According to GW (G₀W₀@HSE06), PbCO2Cl in C2/m has a calculated widest DOS gap near the Fermi level E_F of 5.548 eV and a calculated E_gap (HOMO-LUMO) of 5.548 eV. According to SCAN, CdZnSe2 in R3m has a calculated widest DOS gap near the Fermi level E_F of 1.062 eV and a calculated E_gap (HOMO-LUMO) of 1.062 eV. In experiments on CdZnSe2 (alloy, F-43m), the band gap is 2.1 eV (experimental value quoted from Adachi's 2009 compilation). According to HSE06+D3(BJ), Se_O (next to 1 Mg and 3 Sn) in ZnSn2Mg3O6 in Pm, No. 6 (1 in 24) has a calculated widest DOS gap near the Fermi level E_F of 1.905 eV and a calculated E_gap (HOMO-LUMO) of 1.905 eV. According to DFT (LDA), ZrPbSc2O6 in R3, No. 146 has a calculated widest DOS gap near the Fermi level E_F of 3.172 eV and a calculated E_gap (HOMO-LUMO) of 3.172 eV. At the DFT-HSE06 level, Ti_Pb in PbSe2 in I4/mcm, No. 140 (1 in 8) shows a calculated widest DOS gap near the Fermi level E_F of 0.335 eV and a calculated E_gap (HOMO-LUMO) of 0.000 eV. At the r2SCAN+D4 level, S_O in 3R-CuLaO2 (1 in 16) shows a calculated widest DOS gap near the Fermi level E_F of 2.573 eV and a calculated E_gap (HOMO-LUMO) of 2.573 eV. According to DFT-HSE06, Ti3HfSi2C6 in P3m1, No. 156 has a calculated widest DOS gap near the Fermi level E_F of 1.474 eV and a calculated E_gap (HOMO-LUMO) of 1.474 eV. At the DFT-HSE06 level, Fe_Si (site 5 of 5) in CaSi2O5 in P-1, No. 2 (1 in 8) shows a calculated widest DOS gap near the Fermi level E_F of 1.945 eV, a calculated E_gap (HOMO-LUMO) of 1.601 eV, a total spin moment m_s of the cell of 4 μ_B and a largest local spin magnetic moment μ_spin of 3.293 μ_B. According to HSE06+D3(BJ), V_Hf^× (next to 6 Se) in Sn2Hf2S3Se5 in P3m1, No. 156 (36-atom cell) (remark: doubtful: the moment doesn't fit the electron count, so bands are partly filled on this k-mesh) has a calculated widest DOS gap near the Fermi level E_F of 0.384 eV, a calculated E_gap (HOMO-LUMO) of 0.000 eV, a total spin moment m_s of the cell of 1.5 μ_B and a largest local spin magnetic moment μ_spin of 0.181 μ_B. According to DFT-HSE06, CdMg15Ge8O32 in R-3m, No. 166 has a calculated widest DOS gap near the Fermi level E_F of 4.687 eV and a calculated E_gap (HOMO-LUMO) of 4.687 eV. According to PBEsol+D3(BJ), V_Te^× (site 5 of 9) in Bi5SbTe9 in P3m1, No. 156 (45-atom cell) has a calculated widest DOS gap near the Fermi level E_F of 0.355 eV and a calculated E_gap (HOMO-LUMO) of 0.355 eV. According to DFT-HSE06, a 2D sheet of Hf2S3Se has a calculated widest DOS gap near the Fermi level E_F of 1.713 eV and a calculated E_gap (HOMO-LUMO) of 1.713 eV. At the DD-r2SCANH level, Cu_i^× in NbTeBr3 in P2/c, No. 13 (40-atom cell) (remark: doubtful) shows a calculated widest DOS gap near the Fermi level E_F of 1.278 eV and a calculated E_gap (HOMO-LUMO) of 1.278 eV. At the DFT-HSE06 level, V_Al^× (site 2 of 5) in Al5Ga3As7Sb in Cm, No. 8 (32-atom cell) shows a calculated widest DOS gap near the Fermi level E_F of 0.786 eV and a calculated E_gap (HOMO-LUMO) of 0.000 eV. At the DFT-PBEsol level, Te_S in RuPS in P2_1/c, No. 14 (1 in 12) shows a calculated widest DOS gap near the Fermi level E_F of 0.566 eV and a calculated E_gap (HOMO-LUMO) of 0.566 eV. At the DFT-HSE06 level, V_Cd^× (site 2 of 4) in HgCd4SSe4 in Imm2, No. 44 (30-atom cell) shows a calculated widest DOS gap near the Fermi level E_F of 1.346 eV and a calculated E_gap (HOMO-LUMO) of 0.000 eV. At the DFT-HSE06 level, P_O (site 1 of 5) in V2BaO6 in C222, No. 21 (1 in 18) (remark: doubtful) shows a calculated widest DOS gap near the Fermi level E_F of 1.648 eV. At the rev-vdW-DF2 level, a neutral S vacancy (site 6 of 6) in Mg3Cd5S6Se2 in Cm (32-atom cell) shows a calculated widest DOS gap near the Fermi level E_F of 1.412 eV and a calculated E_gap (HOMO-LUMO) of 1.412 eV. According to DFT-HSE06, GdScO3 in Pnma has a calculated widest DOS gap near the Fermi level E_F of 6.127 eV, a calculated E_gap (HOMO-LUMO) of 6.127 eV and a largest local spin magnetic moment μ_spin of 6.863 μ_B. At the HSE06+D3(BJ) level, Ga_Se^× (site 1 of 3) in Ga3InSe3S in R3m, No. 160 (32-atom cell) shows a calculated widest DOS gap near the Fermi level E_F of 0.412 eV and a calculated E_gap (HOMO-LUMO) of 0.000 eV. According to evGW0@r2SCAN, Y_In in thortveitite-type In2Ge2O7 in C2/m, No. 12 (1 in 6) has a calculated widest DOS gap near the Fermi level E_F of 4.415 eV and a calculated E_gap (HOMO-LUMO) of 4.415 eV. Measurements on undoped In2Ge2O7 (C2/m) find a band gap of 4.43 eV. At the HSE06+D3(BJ) level, V_Br^× (1-fold site) in NbOBr3 in P-42_1m, No. 113 (40-atom cell) shows a calculated widest DOS gap near the Fermi level E_F of 1.595 eV, a calculated E_gap (HOMO-LUMO) of 1.225 eV, a total spin moment m_s of the cell of 1 μ_B and a largest local spin magnetic moment μ_spin of 0.282 μ_B. According to HSE06@PBE, N_O (next to 2 Cd, 1 Mg and 1 Zn) in Zn2CdMgO4 in Pm, No. 6 (6.25% N) has a calculated widest DOS gap near the Fermi level E_F of 1.800 eV, a calculated E_gap (HOMO-LUMO) of 1.800 eV, a total spin moment m_s of the cell of 1 μ_B and a largest local spin magnetic moment μ_spin of 0.232 μ_B. According to optB88-vdW+U, Zn2SnCs2Te4 in P-1, No. 2 has a calculated widest DOS gap near the Fermi level E_F of 0.487 eV and a calculated E_gap (HOMO-LUMO) of 0.487 eV. At the DFT-HSE06 level, Be substituting for Ga in InGa2As2Sb in I-4m2 (1 in 10) shows a calculated widest DOS gap near the Fermi level E_F of 0.487 eV and a calculated E_gap (HOMO-LUMO) of 0.000 eV. According to PBE0, S_Te in Hg2SeTe in I-42d, No. 122 (1 in 8) has a calculated widest DOS gap near the Fermi level E_F of 0.989 eV and a calculated E_gap (HOMO-LUMO) of 0.989 eV. At the DFT-HSE06 level, v_Gd^× (site 2 of 2) in V2Gd2O7 in P-1, No. 2 (44-atom cell) (remark: not the ground state; doubtful) shows a calculated widest DOS gap near the Fermi level E_F of 1.472 eV. At the DFT (LDA) level, Sb_Te in Bi2STeCl2 in P3m1, No. 156 (25% Sb) (remark: doubtful) shows a calculated widest DOS gap near the Fermi level E_F of 0.432 eV. According to TM, Pb7S3Se3Te in P1, No. 1 has a calculated widest DOS gap near the Fermi level E_F of 0.508 eV and a calculated E_gap (HOMO-LUMO) of 0.508 eV. According to DFT-HSE06, C_Si (7-fold site) in Al2Fe3Si3 in P-1, No. 2 (16.7% C) has a calculated widest DOS gap near the Fermi level E_F of 1.255 eV and a calculated E_gap (HOMO-LUMO) of 1.255 eV. Experimentally, undoped Al2Fe3Si3 (P-1) has a band gap of 0.18 eV (polycrystal, Arrhenius plot of resistivity). According to r2SCAN-L, Pb substituting for P (site 1 of 3) in SrP2 in P21/c (1 in 24) has a calculated widest DOS gap near the Fermi level E_F of 0.669 eV and a calculated E_gap (HOMO-LUMO) of 0.000 eV. When undoped SrP2 (P21/c) is measured, the band gap is 1.3 eV (UV-vis spectroscopy). According to DFT-HSE06, P_Te (site 2 of 2) in Mo2WSe2Te4 in P-6m2, No. 187 (1 in 16) has a calculated widest DOS gap near the Fermi level E_F of 0.340 eV and a calculated E_gap (HOMO-LUMO) of 0.000 eV.